Compound & Symmetry & Case & Method & Remark & Calculated bandgap [eV] & measured \\
\hline
orthorhombic MgSiN2 & Pna21 & -0.8% biaxial strain in the (001) plane & mBJ & - & 5.5 & unstrained MgSiN2 (wurtzite-type superstructure, orthorhombic, Pna21): band gap 5.6 eV (powder, X-ray absorption and emission spectroscopy) \\
Ga3Al3AsP5 & P1 & at 1 GPa & HSE06@PBE & - & 2.2 & - \\
ruthenium cobalt nickel silicide RuCoNi2Si8 & P2/m & -1.5% biaxial strain in the (001) plane & GGA-PBE & - & 0.0 & - \\
Mn2PCl & P4mm & - & GGA-PBE & - & 0.0 & - \\
Zn2SnGeO6 & C2/m & - & HSE06@PBE & - & 3.3 & - \\
Ga8P3As5 & P2 & - & HSE06@PBE & - & 1.8 & - \\
Mg2SiO4 & Fd-3m & +2% uniaxial strain along [001] & GLLB-SC & - & 8.6 & unstrained Mg2SiO4 (forsterite, Pnma): band gap 8.4 eV (single crystal) \\
CsBa2AsBr2 & P-6m2 & - & HSE & - & 1.5 & - \\
Ti3MoSi3Ge & Pm & +1% biaxial strain in the (001) plane & GGA-PBEsol & - & 0.0 & - \\
GaAlN2 & Pmc21 & -3% uniaxial strain along [010], other dimensions held & HSE & - & 4.5 & - \\
chromium molybdenum nitride Cr3MoN2 & Imm2 & on the lattice of Ti3MoN2 & LDA & doubtful & 0.0 & - \\
indium oxide In2O & Pn-3m & - & HSE06+D3(BJ) & - & 0.0 & - \\